formula	space group	method	volume per atom [Å³ per atom]	measured
hexagonal Na3Sb	P6_3/mmc	PBE	30	volume 29.48 Å³/atom (diffraction)